Computed values

O5TiW [Pmc2_1, orthorhombic] / PBEsol / heat of formation -2.39 eV per atom
NiPd [P4mm, tetragonal] / LDA (remark: doubtful: it includes the strain energy of another functional's geometry) / energy relative to the P4/mmm ordering with 22% unlike pairs 0.430 meV per atom
Ge5P8Si [Cc, monoclinic] / PET-OMat-S+D3(BJ) (machine-learned potential) / lowest Γ-point phonon frequency excluding acoustic modes (imaginary reported as negative) 54.32 cm^-1
HfNi2 [Fd-3m, cubic], on the lattice of HfW2 / PBEsol / calculated energy band gap 0.00 eV
VMo2N3 [P63/mmc] / PBEsol / heat of formation -0.87 eV per atom
CoFeK2Se4 [C2, monoclinic], -2.4% biaxial strain in the (001) plane / PBE / net spin moment 0.13 μB per atom
CSiTaW [R3m, rhombohedral] / PBE / heat of formation -0.14 eV per atom
Ba2InNbO6 [P4/mmm, tetragonal], +0.5% biaxial strain in the (001) plane / PBE / calculated direct gap E_g,dir 1.463 eV
Co2Ni2Si7W [R3m, rhombohedral], +1% biaxial strain in the (0001) plane / PBEsol / V/N 13.3 Å³ per atom
Ag3PS4 [Pmn2_1, orthorhombic] / PBEsol / a 7.554 Å / length of lattice vector b 6.778 Å / c-axis lattice parameter 6.466 Å / density ρ 4.844 g/cc / mean NN distance 2.224 Å; vs measured: a = 7.638, b = 6.853, c = 6.498 Å (single crystal, 296 K, single-crystal XRD, on the paper's own axes)
CNTaW [Cm, monoclinic], on the lattice of TaNbCN / PBE / density of states within about 0.2 eV of the Fermi energy 0.103 states/eV per atom
HfZr2TiSe8 [R3m] / LDA (remark: doubtful: it includes the strain energy of another functional's geometry) / heat of formation -1.04 eV per atom
chalcopyrite CuInSe2, -2% uniaxial strain along [001] / PBE (remark: doubtful) / σ_uniaxial (tensile > 0) -0.693 GPa
GePbCSn [P-4m2], -0.8% biaxial strain in the (001) plane / PET-OMAD-S (machine-learned potential) / V/N 22.7 Å³ per atom
Cd3O8Sc2Sn [Cm, monoclinic], +2% uniaxial strain along [001] / r2SCAN / electron effective mass m* 0.33 m_e
InO3Sc [R32, rhombohedral] / PBE / V/N 12.6 Å³ per atom
SnSi2 [I4/mmm] / PBEsol / density of states within about 0.2 eV of the Fermi energy 0.456 states/eV per atom / mean Fermi velocity ⟨v_F⟩ 12.53 10⁵ m/s
ilmenite-type MnNiO3, +1.5% uniaxial strain along [1-100] / r2SCAN (remark: not the ground state) / highest spin moment of any atom 3.032 μ_B; vs measured: unstrained MnNiO3 (R-3): ordered moment = 2.2 μB (for Mn, neutron diffraction)
CuSe2Tl [I-42d, tetragonal], -0.75% biaxial strain in the (110) plane / PBEsol / strain along the (110) plane normal 0.717 %
Li5NaP2 [P3m1, trigonal], +2% biaxial strain in the (0001) plane, other dimensions held / PBEsol / lowest Γ-point phonon frequency excluding acoustic modes (imaginary reported as negative) 108.4 cm^-1 / average high-frequency dielectric constant 6.958 / n_avg (long-wavelength limit, mean over directions) 2.638
O2SnZn [P4/nmm, tetragonal] / r2SCAN+D3(BJ) (remark: doubtful: it includes the strain energy of another functional's geometry) / heat of formation -1.35 eV per atom
Al2In3P5 [R3m, rhombohedral], +1.2% biaxial strain in the (0001) plane / PBE / calculated direct gap E_g,dir 1.126 eV; vs measured: Al2In3P5 (alloy, P63mc): band gap = 2.23 eV (nanostructure, 300 K, photoluminescence)
F2NbS [P4/mmm, tetragonal], -1.5% biaxial strain in the (001) plane / SevenNet-l3i5 (machine-learned potential) / E(ε) − E(0) 7.364 meV per atom / mean biaxial stress (tension positive) -4.002 GPa
Y3InGa3AlN8 [Pm] / PBE / electron effective mass m* 0.22 m_e